DFT results

Q: What does DFT-PBEsol give for rhombohedral B2AsP (R3m) (superlattice with 2/2 periodicity)?
A: The volume per atom is 12.5 A^3/atom.

Q: What does DFT-PBEsol give for trigonal LaCsS2O8 (P-3m1)?
A: The volume per atom is 19.8 A^3/atom.
In experiments on LaCsS2O8 (P21/c), the volume is 15.53 Å³/atom (diffraction).

Task: estimate the hybrid DFT (HSE06) result for tetragonal GaIn2AsSb2 (P-4m2).
Answer: volume per atom 30.6 A^3/atom

Q: What does DFT (r2SCAN) give for tetragonal Ga3AgAs2Se2 (P-4m2) (biaxially strained by -1.2% in the (110) plane)?
A: The volume per atom is 23.6 A^3/atom.

Q: What does DFT (r2SCAN) give for PdSO4 (C2/c) (remark: doubtful: it relaxed to a cell whose proportions differ from the given one's by over 8%)?
A: The volume per atom is 14.2 A^3/atom.

Q: What does GFN1-xTB (tight binding) give for monoclinic Si2SnGe (Cc) (uniaxial strain ε = -1% along [001])?
A: The volume per atom is 24.5 A^3/atom.

Task: estimate the DFT-PBEsol result for AlB2N3 (I-4m2) (at 12 GPa).
Answer: volume per atom 7.0 A^3/atom

Q: What does r2SCAN50 give for rhombohedral GeSi3 (R3m)?
A: The volume per atom is 20.1 A^3/atom.

Task: estimate the DFT (r2SCAN) result for tetragonal lithium oxide (Li2O) (P42/mnm) (relaxed from the Pnnm structure).
Answer: volume per atom 9.4 A^3/atom
As measured, Li2O (Fm-3m) has a volume of 8.18 Å³/atom (diffraction).

Q: What does GFN1-xTB (tight binding) give for NiAs-type beryllium telluride (P63/mmc)?
A: The volume per atom is 17.8 A^3/atom.

Q: What does vdW-DF3-opt1 give for rhombohedral LaCsS2 (R3m)?
A: The volume per atom is 31.6 A^3/atom.

Task: estimate the hybrid DFT (HSE06) result for orthorhombic BiCoSe (Pmn21).
Answer: volume per atom 19.6 A^3/atom